Simulation summary

Compound; Space group; Case; Functional; Remark; Result; experimental value
Ti2NbAl9; Immm; (001) surface, 11.5 Å film; r²SCAN+rVV10+SOC; -; E_vac − E_F 4.50 eV; -
hafnium titanium bismuth antimonide (Hf4Ti8Bi3Sb); No. 8; -; r2SCAN; -; volume 20.2 Å³/atom; -
FLa2NSe(1 1 0) surface; No. 12; 11.4 Å thick film; HSE06; -; E_vac − E_VBM 5.09 eV; -
Pb4Se4SnTe(11-20) surface; No. 166; 8.7 Å thick film; PBEsol; -; CBM depth below vacuum 3.83 eV; -
TaMo intermetallic; -; (001) film, t_film ≈ 11 Å, surface ∥ parent {110}_cubic, outermost Ta → Ti; PBEsol; -; electronic density of states near the Fermi level (within about 0.2 eV) 1.103 states/eV per atom; -
MgY3Ag4; P4/mmm; Sr substituting for Y (site 3 of 3), 1 in 12; rev-vdW-DF2; -; electronic density of states near the Fermi level (within about 0.4 eV) 0.756 states/eV per atom; -
ordered Cd0.25Hg0.5Zn0.25S; No. 121; -; LDA; -; calculated ε(lowest unoccupied) − ε(highest occupied) 0.152 eV; -
Hf2Ta2NbC5; I4/mmm; -; r2SCAN; -; electronic density of states near the Fermi level (within about 0.4 eV) 0.279 states/eV per atom; -
silver copper indium selenide (AgCuIn2Se4); No. 121; (1 0 0) surface plane, 14.8 Å thick film; r²SCAN+D3(BJ); -; CBM depth below vacuum 5.33 eV; -
Mg3Nb2O7F; Cm; far pair; DSH; -; "calculated ε(lowest unoccupied) − ε(highest occupied) 3.611 eV; total spin magnetic moment of the cell 2 Bohr magnetons; maximum local spin moment 0.454 Bohr magnetons"; -
CoPt intermetallic; No. 141; -; PBEsol; -; volume 13.0 Å³/atom; CoPt (P4/mmm): volume 13.34 Å³/atom (diffraction)
Rb2Mg2BiAs; Imma; -; HSE06; -; volume 32.8 Å³/atom; -
AuLa2OP2(1 1 0) surface; No. 12; 11.9 Å thick film; HSE06; -; E_vac − E_VBM 3.04 eV; -
Sr3In4Ga2 intermetallic; No. 12; (0 1 0) surface plane, 9.7 Å thick film; r²SCAN+SOC; -; electronic density of states near the Fermi level (within about 0.2 eV) 0.606 states/eV per atom; -
As2CuMg2O8; No. 2; neutral F interstitial defect, periodic cell with 26 atoms; PBEsol+U+D3(BJ); -; "total spin magnetic moment of the cell 1 Bohr magnetons; maximum local spin moment 0.671 Bohr magnetons"; -
strontium ruthenium germanide (SrRuGe3); No. 107; (1 0 0) surface plane, 11.1 Å thick film; MACE-MPA-0 (machine-learned potential); -; specific surface energy 0.81 J/m²; -
cadmium zinc oxide (CdZn2O3); No. 9; F incorporated on the O sublattice (site 1 of 3), sublattice concentration 1/18; r2SCAN; -; "calculated maximum gap around the Fermi energy 0.507 eV; calculated ε(lowest unoccupied) − ε(highest occupied) 0.000 eV"; -
kesterite Cu2Se4SnZn; No. 82; Cl incorporated on the Se sublattice, sublattice concentration 1/20; HSE06; doubtful; substitutional energy 0.54 eV; -
Pt2Al3 intermetallic; No. 164; As incorporated on the Pt sublattice, sublattice concentration 1/18; PBEsol; -; substitutional energy 3.31 eV; -
Ti3WRu2; -; (110) film, about 9 Å thick, with Co for the outermost Ru; PBEsol; -; "electronic density of states near the Fermi level (within about 0.2 eV) 1.177 states/eV per atom; spin polarization P close to the Fermi level 0.15 %; maximum local spin moment 0.019 Bohr magnetons"; -
chromium titanium hafnium nitride (Cr2Ti3Hf2N7); No. 160; -; PBEsol; -; "electronic density of states near the Fermi level (within about 0.4 eV) 0.358 states/eV per atom; spin polarization P close to the Fermi level -10.27 %; maximum local spin moment 2.016 Bohr magnetons"; -
potassium silver aluminum fluoride (KAg2AlF6); No. 148; -; HSE06; -; "calculated maximum gap around the Fermi energy 4.576 eV; calculated ε(lowest unoccupied) − ε(highest occupied) 4.576 eV"; -
Y3Co3In intermetallic; No. 63; Ga incorporated on the In sublattice, sublattice concentration 1/6; PBEsol+DMFT; -; "largest paramagnetic-state d-shell local moment at long times 0.425 Bohr magnetons; instantaneous d-shell moment (maximum over sites) 1.488 Bohr magnetons"; -
SmNi4Sn2; I4/mcm; -; r2SCAN; -; net spin moment 0.83 μ_B/atom; -
Ca2Ag5Zn2; P4/mmm; Au substituting for Zn, 1 in 8; r2SCAN; -; electronic density of states near the Fermi level (within about 0.4 eV) 0.364 states/eV per atom; -
Cu5Sn intermetallic; No. 65; (1 0 0) surface plane, 5.7 Å thick film; HSE03; -; E_vac − E_F 4.54 eV; -
silver mercury iodide (Ag2HgI4); No. 111; Al incorporated on the Hg sublattice, sublattice concentration 1/4; MACE-MPA-0 (machine-learned potential); -; substitutional energy -0.76 eV; -
TlSe-type In0.5Ga0.5Se(1 0 0) surface; -; 4.1 Å thick film; HISS; -; calculated band-gap energy 0.52 eV; -
RhPtPdSn intermetallic; No. 47; neutral Pd-on-Pt antisite defect, periodic cell with 32 atoms; TASK; -; electronic density of states near the Fermi level (within about 0.4 eV) 0.743 states/eV per atom; -
ordered W0.5Mo0.5S1.25Te0.75; No. 6; Sb incorporated on the Te sublattice (site 1 of 3), sublattice concentration 1/6; HSE06+D3(BJ); -; "calculated maximum gap around the Fermi energy 0.563 eV; calculated ε(lowest unoccupied) − ε(highest occupied) 0.000 eV"; -
I6LuSb; No. 5; sheet, layer count 3; r²SCAN+D3(BJ); -; cleavage energy E_cl 0.18 J/m²; -
titanium tantalum aluminum carbide (Ti4TaAl2C3); No. 160; S incorporated on the C sublattice (site 3 of 3), sublattice concentration 1/12; r2SCAN; -; substitutional energy -0.07 eV; -